{"compound": "YNbO4", "space_group": "P-4m2", "system": "at 12 gigapascals", "experimental value": "YNbO4 (C2/c) at ambient pressure: volume = 12.22 Å³/atom (diffraction)", "method": "PET-OMat-S+D3(BJ) (machine-learned potential)", "volume [Å³ per atom]": 11}
{"compound": "HfSn3Se8", "space_group": "I-42m", "system": "ε_biax = +0.75% in the (001) plane", "method": "DFT-PBEsol", "volume [Å³ per atom]": 25}
{"compound": "thiospinel CuTi2S4", "space_group": "Fd-3m", "system": "ε_biax = +2% in the (001) plane", "experimental value": "unstrained CuTi2S4 (Fd-3m): volume = 17.89 Å³/atom (293 K, diffraction)", "method": "DFT (LDA)", "volume [Å³ per atom]": 17}
{"compound": "ordered Ga1.5Al0.5O3", "space_group": "Cm", "system": "at 2 gigapascals", "method": "DFT-PBE", "volume [Å³ per atom]": 11}
{"compound": "zincblende BSb", "method": "DFT-PBE", "volume [Å³ per atom]": 18}
{"compound": "hcp Co", "space_group": "P63/mmc", "system": "at 20 GPa", "experimental value": "Co (P63/mmc) at ambient pressure: volume = 11.08 Å³/atom (diffraction)", "method": "AM05", "volume [Å³ per atom]": 10}
{"compound": "ZrPtGeSi", "space_group": "Pm", "method": "DFT-PBEsol", "volume [Å³ per atom]": 17}
{"compound": "NaCu3O2", "space_group": "R-3m", "system": "at 2.5 gigapascals", "method": "DFT-PBEsol", "volume [Å³ per atom]": 14}
{"compound": "cubic CsSnI3", "system": "ε_biax = -0.8% in the (111) plane", "experimental value": "unstrained CsSnI3 (Pnma): volume = 43.59 Å³/atom (300 K, diffraction)", "method": "DFT-PBE", "volume [Å³ per atom]": 50}
{"compound": "Mn2Co4SnSb", "space_group": "R-3m", "method": "rVV10", "volume [Å³ per atom]": 14}
{"compound": "TaCo2", "space_group": "Fd-3m", "system": "ε_biax = +1% in the (111) plane", "experimental value": "unstrained TaCo2 (Fd-3m): volume = 12.59 Å³/atom (diffraction)", "method": "EAM (force field)", "volume [Å³ per atom]": 13}
{"compound": "Ta2O5", "space_group": "Pmmn", "system": "ε_biax = -0.5% in the (001) plane", "experimental value": "unstrained Ta2O5 (Pmmm): volume = 12.73 Å³/atom (diffraction)", "method": "DFT-PBE", "volume [Å³ per atom]": 14}